Calculated properties

crystal	symmetry	system	theory	remark	result	observed
chalcopyrite As2CdSi	-	-	revTPSS	-	volume 23.8 Å³ per atom	-
niter (KNO3)	-	-	r2SCAN0	-	formation energy -1.01 eV per atom	formation enthalpy = -493 kJ/mol (298 K)
monoclinic CaCuO7P2	P21/c	-	PBE0	-	electronic permittivity 2.79	-
monoclinic B4C	Cm	-	B3LYP	-	electronic permittivity 6.30	-
scheelite-type EuO4W	-	-	GGA-PBEsol	-	spin moment of Eu 6.54 μB; spin moment of W 0.09 μB	-
hexagonal C2GeTi3	P63/mmc	-	revTPSS	without LO-TO splitting	highest zone-center phonon frequency 676 cm⁻¹	highest zone-centre phonon = 664 cm⁻¹ (highest Raman-active mode, A1g, Raman spectroscopy)
cubic InMnNi2	Fm-3m	-	BLYP	-	spin moment of Ni 0.33 μB; spin moment of Mn 3.58 μB	ordered moment = 0.2 μB (for Ni, 50 K, neutron powder diffraction), ordered moment = 3.7 μB (for Mn, 15 K, XMCD)
tetragonal BaLa2O5Zn	I4/mcm	-	PBE+D3	-	lattice constant a 6.881 Å; lattice constant c 11.600 Å	a = 6.91, c = 11.598 Å (tetragonal, x-ray powder Rietveld refinement)
AlB2-type B2Tb	-	-	SCAN	-	volume 12.1 Å³ per atom	volume = 12.20 Å³/atom (diffraction)
trigonal Ba3NiO9Ta2	P-3m1	-	HSE06, corrected for spin-orbit coupling	-	calculated band gap 4.98 eV	-
tetragonal BiCuOSe	P4/nmm	-	RPBE	-	calculated band gap 0.23 eV	band gap = 0.8 eV (ZrSiCuAs type, approximate)
monoclinic CuIn3K2Se6	C2/c	-	BLYP	it relaxed far from the starting structure	formation energy -0.81 eV per atom	-
delta-S3Y2	-	r²SCAN-relaxed geometry	G0W0 from PBE	-	calculated least direct gap 2.73 eV	band gap = 2.58 eV (monoclinic)
titanite (CaO5SiTi)	C2/c	-	r²SCAN	-	isotropic shear modulus 75.5 GPa; isotropic Young's modulus 191 GPa; isotropic Poisson's ratio 0.266; elastic constant C11 208 GPa; elastic constant C12 80.6 GPa; elastic constant C13 65.4 GPa	-
monoclinic Mo2S3	P21/m	-	HSEsol	-	lattice constant a 6.039 Å; lattice constant b 3.141 Å; lattice constant c 8.545 Å; cell angle β 102.47 degrees	-
CoBr2	P-3m1	-	r2SCAN0	-	isotropic shear modulus 9.75 GPa; isotropic Young's modulus 24.4 GPa; isotropic Poisson's ratio 0.252; elastic constant C11 69.0 GPa; elastic constant C12 22.4 GPa; elastic constant C13 3.4 GPa	-
CeAl2	Fd-3m	-	vdW-DF3-opt2	-	formation energy -0.45 eV per atom	formation enthalpy = -150 kJ/mol (powder, 300 K, direct isoperibol calorimetry)
X2-O5SiY2	-	-	r²SCAN	of the electrons alone, at long wavelengths	refractive index 1.82; birefringence 0.0274	refractive index = 1.8 (at 420 nm, at emission peak wavelength)
berthierite (FeS4Sb2)	Pnma	-	GGA-PBEsol	-	formation energy -0.31 eV per atom	formation enthalpy = -256.2 kJ/mol (298.15 K, critical compilation of equilibrium and calorimetric data)
CaCl2-type CaBr2	Pnnm	-	PET-MAD (a learned potential that was trained on r2SCAN), at its own relaxed structure and not DFT's	-	volume 33.1 Å³ per atom	volume = 32.74 Å³/atom (diffraction)
monoclinic Ge2Na2S6Zn	Cc	-	B3LYP	it relaxed far from the starting structure	volume 25.3 Å³ per atom	volume = 22.68 Å³/atom (293 K, diffraction)
hausmannite (Mn3O4)	-	-	revPBE+D3	D3 may have made this false	highest phonon at Γ with LO-TO splitting 620 cm⁻¹	-
MnB4	P21/c	-	PET-OMat, Reuss's bound at 300 K, on a structure that the potential relaxed and DFT didn't	-	bulk modulus 232 GPa	bulk modulus = 254 GPa (monoclinic, Peierls-distorted, synchrotron powder X-ray diffraction in diamond anvil cell)
Ba6Al4(B6O13)(B6O14)(BO3)2	P-1	-	HSE	-	volume 12.6 Å³ per atom	volume = 12.44 Å³/atom (290 K, diffraction)